Calculated properties

When tetragonal ordered Ga<sub>0.5</sub>Al<sub>0.5</sub>Sb (P-4m2) (P = 1 GPa) is calculated with GGA-PBE (remark: without LO-TO splitting), the highest zone-center phonon is 322 cm⁻¹. We ran PET-OMAD-S (machine-learned potential) on Cd4Sn2S4TeSe (Amm2) (remark: without LO-TO splitting) and found that its highest zone-center phonon is 228 cm⁻¹. When trigonal intermetallic TiCoAl (P3m1) is calculated with PET-OMat-S (machine-learned potential) (remark: without LO-TO splitting), the highest zone-center phonon is 302 cm⁻¹. We ran PET-OMat-S (machine-learned potential) on trigonal intermetallic In<sub>3</sub>Au<sub>2</sub>CuSn<sub>6</sub> (P-3m1) (remark: without LO-TO splitting) and found that its highest zone-center phonon is 150 cm⁻¹. We ran PET-OMAD-S (machine-learned potential) on wurtzite Si<sub>0.5</sub>Ge<sub>0.5</sub> (P6<sub>3</sub>mc) (+2.4% uniaxial deformation along [11-20], cell otherwise fixed) (remark: without LO-TO splitting) and found that its highest zone-center phonon is 390 cm⁻¹. When Si0.5Ge0.5 (diamond-type random alloy, Fd-3m) is measured, the highest zone-centre phonon is 490 cm⁻¹ (film, 300 K, Raman scattering). When orthorhombic Ca2Si (Pnma) is calculated with GGA-PBEsol (remark: without LO-TO splitting), the highest zone-center phonon is 264 cm⁻¹. We ran PET-OMAD-S (machine-learned potential) on monoclinic B3 Ga3 In2 N8 (Pm) (remark: without LO-TO splitting) and found that its highest zone-center phonon is 970 cm⁻¹. When tetragonal intermetallic Sc<sub>2</sub>ZnPb (P4/mmm) (ε_[100] = +4.5%, uniaxial) is calculated with GGA-PBEsol (remark: without LO-TO splitting), the highest zone-center phonon is 235 cm⁻¹. When tetragonal intermetallic Pt<sub>4</sub>CuAl<sub>10</sub> (I4/mmm) is calculated with EAM (force field) (remark: without LO-TO splitting), the highest zone-center phonon is 294 cm⁻¹. When a 2D form of Bi2 Ge1 Te4 (biaxially strained in plane by +1%) is calculated with PET-OMat-S (machine-learned potential) (remark: without LO-TO splitting), the highest zone-center phonon is 144 cm⁻¹. We ran SevenNet-l3i5+D3(BJ) (machine-learned potential) on monoclinic yttrium scandium indium nitride Y<sub>6</sub>ScInN<sub>8</sub> (C2/m) (remark: without LO-TO splitting) and found that its highest zone-center phonon is 563 cm⁻¹. When trigonal gallium aluminum phosphide GaAl<sub>2</sub>P<sub>3</sub> (P3m1) is calculated with GFN1-xTB (tight binding) (remark: without LO-TO splitting), the highest zone-center phonon is 390 cm⁻¹.